Simulation summary

| formula | symmetry | case | functional | remark | result | experimental value |
|---|---|---|---|---|---|---|
| FePd (iron palladium) | R-3m | - | MACE-MPA-0 (machine-learned potential) | - | single-crystal elastic constant C44 54.04 GPa | - |
| pyrite-type palladium diselenide | - | point defect Cu<sub>Pd</sub>, site fraction 1/8 | DFT (r2SCAN) | - | near-Fermi-level density of states (DOS, window half-width ≈ 0.4 eV) 0.543 states/eV per atom | - |
| half-Heusler TiPtGe | F-43m | (110) surface, 6.4 Å film | PET-OMAD-S (machine-learned potential) | - | surface energy σ 2.00 J m-2 | - |
| wurtzite beryllia(11-20) | - | slab thickness = 5.4 Å | PBE0@PBE | - | computed energy band gap 8.23 eV | bulk BeO (wurtzite, P63mc): band gap = 10.63 eV (77 K, direct) |
| wurtzite indium(III) phosphide | P6<sub>3</sub>mc | - | DFT-PBEsol | - | computed direct gap E<sub>g</sub>,dir 0.659 eV | InP (P63mc): band gap = 1.42 eV (nanostructure, 300 K, photoluminescence) |
| Hf<sub>2</sub>N<sub>5</sub>TiV<sub>2</sub> | Immm | - | DFT-PBEsol | doubtful | ρ<sub>calc</sub> 9.588 g/cc | - |
| C<sub>3</sub>NbV<sub>2</sub> | Immm | - | DFT-PBEsol | - | formation energy -0.51 eV atom⁻¹ | - |
| Mn2Co4GaSi | R-3m | neutral Mn-on-Si antisite, 32-atom cell | DFT (r2SCAN) | - | near-Fermi-level density of states (DOS, window half-width ≈ 0.4 eV) 0.463 states/eV per atom; spin polarization ratio near the Fermi energy 58.12 %; total spin moment per cell 39.33 Bohr magnetons; largest local magnetic moment (spin contribution) 3.041 Bohr magnetons | - |
| RuCo2 | P-3m1 | (0001) surface, 12.5 Å film | vdW-DF-C09 | - | WF 4.90 eV | - |
| As<sub>2</sub>Cu<sub>2</sub>Sr | I4/mmm | point defect N<sub>i</sub><sup>0</sup>, 25-atom host supercell | MS2 | - | near-Fermi-level density of states (DOS, window half-width ≈ 0.4 eV) 0.331 states/eV per atom | - |
| BaS<sub>3</sub>Ta(10-10) | P6<sub>3</sub>/mmc | slab thickness = 5.9 Å | DFT-PBE | doubtful | near-Fermi-level density of states (DOS, window half-width ≈ 0.2 eV) 0.308 states/eV per atom | - |
| GeSi<sub>3</sub>TaTi<sub>3</sub> | Pmm2 | point defect Si<sub>Ti</sub><sup>0</sup> (site 3 of 3), 32-atom cell, μ<sub>i</sub> = μ<sub>i</sub>(pure element) | DFT-PBE | - | formation enthalpy 1.41 eV | - |